Compound & Symmetry & System & Functional & Atomic volume [Å3/atom] & observed \\
\hline
RbAu$_{4}$Sn$_{5}$ & I$\bar{4}$ & - & r2SCAN & 29.2 & - \\
TlTaS3 & Pnma & - & r2SCAN & 23.8 & volume = 22.97 Å³/atom (diffraction) \\
KVTeO$_{6}$ & P3 & - & r²SCAN+U & 14.9 & - \\
Cs2Pd3Hg4Bi & R-3m & no spin & r2SCAN & 29.6 & - \\
GaCl & C2/m & - & HSE06+D3 & 26.6 & - \\
CsSnBr$_{2}$Cl & Pnma & - & r²SCAN+rVV10 & 34.5 & - \\
Ac$_{4}$Rh$_{6}$Pd$_{7}$ & Im$\bar{3}$m & - & r2SCAN & 19.5 & - \\
NbPdSi & Pnma & - & r2SCAN & 15.1 & - \\
LaNi2As2 & I4/mmm & - & r2SCAN & 17.4 & - \\
LaRh$_{6}$Ge$_{4}$ & P$\bar{6}$m2 & - & r2SCAN & 15.7 & - \\
Ba2Pt & P-3m1 & - & PBE & 46.0 & - \\
Sr$_{2}$SeCl$_{2}$ & P$\bar{3}$m1 & - & r²SCAN+rVV10 & 29.0 & - \\